First-principles data

Calculations on NbTi4N5 (I4/m) with r2SCAN yield an enthalpy of formation of -1.78 eV atom⁻¹.

With r2SCAN, we obtain for NiCu3 (Cmmm) (remark: the magnetic order is undecided) a site magnetic moment (max.) of 0.40 μB, a volume magnetization μ_0M of 0.09 T, a Fermi-level spin polarization magnitude of 21 % and an energy of the lowest non-ferromagnetic order relative to the ferromagnetic state of 0.0 meV per magnetic atom.

Calculations on LaBaSi2 (Cmcm) with r2SCAN yield an elastic shear modulus of 33 GPa and a Young modulus of 79 GPa.

Calculations on AgBO2 (Cc) with HSE06 yield a calculated direct gap E_g^dir of 2.83 eV and a calculated electronic band gap E_g with SOC included of 2.76 eV.

With r2SCAN+U, we obtain for Rb7Na4Ce4CuF24 (P1) (remark: the magnetic order is undecided) a magnetization M of 0.10 μB per atom.

With r2SCAN, we obtain for TlHg2Sr3 (Cmmm) a ρ_calc of 7.51 g/cm^3, an energy above the convex hull of competing phases of -2 meV/atom, a cohesive energy (E_coh) of 1.96 eV atom⁻¹ and a D(E_F) of 0.57 per eV per atom.

With r2SCAN, we obtain for the (111) facet of ZnHf (Pm-3m) a WF of 3.99 eV.

Calculations on Mo2MgO7 (P2_1/c) with r2SCAN yield a volume per atom of 15.8 A^3/atom. When it is measured, the volume is 15.68 Å³/atom (diffraction).

Calculations on BaPt5Ge12 (C2/m) with r2SCAN yield a magnetization M of 0.00 μB per atom.

Calculations on ZrSr6O8 (Fm-3m) with r2SCAN yield a ρ_calc of 4.74 g/cm^3, an energy above the convex hull of competing phases of 19 meV/atom and a cohesive energy (E_coh) of 5.77 eV atom⁻¹.

With HSEsol, we obtain for Sc2Ge2O7 (Fd-3m) a magnetization M of 0.00 μB per atom.

With r2SCAN+rVV10, we obtain for SbAs3Se6 (P2_1/m) a magnetization M of 0.00 μB per atom.

Calculations on CuPbO2 (Imma) with r2SCAN, with faces that a learned potential relaxed and DFT didn't yield an E_f (5 nm NP, from slabs relaxed by MLIP, not DFT) of -0.879 eV atom⁻¹.

With r2SCAN+U+rVV10, we obtain for VTi3O8 (C222) a calculated direct gap E_g^dir of 1.32 eV.

Calculations on AlTc2 (I4/mmm) with RPA on RPBE's orbitals, for r2SCAN's lowest face yield a surface formation energy calculated within the random-phase approximation (RPA) of 2.80 J m⁻².

Calculations on a neutral O vacancy in AgAsO3 (R-3) with r2SCAN yield a total magnetic moment difference (cell with one vacancy minus perfect cell) of 0.00 μB.